beta-TeO2 (Pbca): calculated and measured properties

### Band gap
| source | value | notes |
|---|---|---|
| DD-r2SCANH with spin-orbit coupling | 4.08 eV | calculated |
| HSE06+D3 | 3.34 eV | calculated |
| DD-r2SCANH | 4.09 eV | calculated |
| an optimally tuned hybrid with spin-orbit coupling | 3.87 eV | calculated |
| r2SCAN | 2.70 eV | calculated |
| revPBE+D3(BJ) | 2.13 eV | calculated |
| GW (G₀W₀@r2SCAN) | 3.75 eV | calculated |
| r2SCAN+rVV10 | 2.56 eV | calculated |
| HSE06 | 3.34 eV | calculated |
| G0W0 with spin-orbit coupling | 3.76 eV | calculated |
| mBJ | 3.31 eV | calculated |
| r2SCAN+D4 | 2.63 eV | calculated |
| LDA | 2.22 eV | calculated |
| rev-vdW-DF2 | 2.05 eV | calculated |
| expt. | 3.7 eV | optical gap, optical absorption |

### Density
| source | value | notes |
|---|---|---|
| r2SCAN+D4 | 5.73 g/cm³ | calculated |
| r2SCAN | 5.55 g/cm³ | calculated |
| r2SCAN+rVV10 | 5.8 g/cm³ | calculated |
| HSE06 | 5.32 g/cm³ | calculated |
| PBE+D3(BJ) | 5.815 g/cm³ | calculated |
| HSE06+D3 | 5.89 g/cm³ | calculated |
| expt. | 5.751 g/cm³ | tellurite, 298 K, X-ray cell volume |
| expt. | 5.9 g/cm³ | orthorhombic, 298 K |
| expt. | 5.7514 g/cm³ | tellurite, orthorhombic, X-ray |

### Formation energy
| source | value | notes |
|---|---|---|
| r2SCAN+rVV10 | -1.114 eV/atom | calculated |
| HSE06+D3 | -0.993 eV/atom | calculated |
| HSE06 | -0.945 eV/atom | calculated |
| PBE+D3(BJ) | -1.098 eV/atom | calculated |
| r2SCAN+D4 | -1.1 eV/atom | calculated |
| SevenNet-0+D3(BJ) (machine-learned potential) | -1.129 eV/atom | calculated |
| r2SCAN | -1.057 eV/atom | calculated |
| expt. | -77.1 kcal/mol, or -1.11 eV/atom | formation enthalpy, tellurite |
| expt. | -323 kJ/mol, or -1.12 eV/atom | formation enthalpy, orthorhombic |

### Bulk modulus
| source | value | notes |
|---|---|---|
| r2SCAN+rVV10 | 36 GPa | calculated |
| r2SCAN | 28 GPa | calculated |
| r2SCAN+D4 | 35 GPa | calculated |
| expt. | 51.3 GPa | orthorhombic |

### Volume
| source | value | notes |
|---|---|---|
| r2SCAN+rVV10 | 15.23 Å³/atom | calculated |
| r2SCAN+D4 | 15.43 Å³/atom | calculated |
| MACE-MPA-0+D3(BJ) (machine-learned potential) | 15.7 Å³/atom | calculated |
| HSE06 | 16.6 Å³/atom | calculated |
| r2SCAN | 15.93 Å³/atom | calculated |
| PET-OMat-S+D3(BJ) (machine-learned potential) | 15.2 Å³/atom | calculated |
| rev-vdW-DF2 | 15.15 Å³/atom | calculated |
| SevenNet-0+D3(BJ) (machine-learned potential) | 14.74 Å³/atom | calculated |
| PBE+D3(BJ) | 15.19 Å³/atom | calculated |
| HSE06+D3 | 14.99 Å³/atom | calculated |
| r2SCAN+D3(BJ) | 15.19 Å³/atom | calculated |
| expt. | 15.36 Å³/atom | diffraction |